TaCo3 (#194) / EAM (force field) / cell volume per atom: 12.2 Å3/atom; vs experiment: TaCo3 (Pm-3m): volume = 12.36 Å³/atom (diffraction)
Y6ScGaN8 (#10) / revTPSS / cell volume per atom: 13.7 Å3/atom
Fe7Pd9 (#139), +0.5% biaxial strain in the (110) plane / r2SCAN (remark: not the ground state) / cell volume per atom: 14.2 Å3/atom
C2H6Cl5TaTe (#36), at 2 GPa / rVV10 / cell volume per atom: 15.7 Å3/atom; vs experiment: C2H6Cl5TaTe (Cmc21) at ambient pressure: volume = 17.25 Å³/atom (100 K, diffraction)